BaSiN2 (space group Cmce)
functional: HSE06@PBE
theoretical energy band gap: 4.2 eV
experiment: optical gap 4.1 eV (roughly, at an unstated temperature)

Hg4ZnS5 (space group R3m), (11-20) surface, 4.2 Å film
functional: HSE06+D4
theoretical energy band gap: 2.3 eV

IrPtRh4Co6 (space group P1)
functional: r2SCAN+rVV10
theoretical energy band gap: 0.0 eV

ordered Cd0.75Zn0.25Te (space group Amm2)
functional: GLLB-SC
theoretical energy band gap: 1.3 eV

Li9Si4 (space group P63/mmc)
functional: PW91
theoretical energy band gap: 0.0 eV

GaAlS3 (space group C2/m), (001) surface, 20.6 Å film
functional: DFT (PBE)
theoretical energy band gap: 1.4 eV

rutile TiO2, (0 0 1) surface plane, 7.4 Å thick film
functional: HSE06 hybrid DFT
theoretical energy band gap: 3.1 eV
experiment: bulk TiO2 (rutile, P42/mnm): band gap 3.0 eV

MgZn3S2Se2 (space group P3m1), (11-20) surface, 8.0 Å film
functional: PW91
theoretical energy band gap: 2.3 eV

trigonal Te, (0001) surface plane, 4.0 Å thick film
functional: HSEsol
theoretical energy band gap: 0.0 eV
experiment: bulk Te (P3121): band gap 0.33 eV (298 K)

ordered Rb0.5K0.5H (space group R-3m), (11-20) surface plane, 6.2 Å thick film
functional: HSE06+D3(BJ)
theoretical energy band gap: 3.1 eV

wurtzite ZnSe (space group P63mc), (11-20) surface plane, 6.0 Å thick film
functional: PBE0@PBE
theoretical energy band gap: 4.1 eV
experiment: bulk ZnSe (wurtzite, P63mc): band gap 2.8 eV (0 K, direct)

ordered Cd0.5Zn0.5Cl2, two-dimensional (2D) nanosheet
functional: revPBE
theoretical energy band gap: 4.2 eV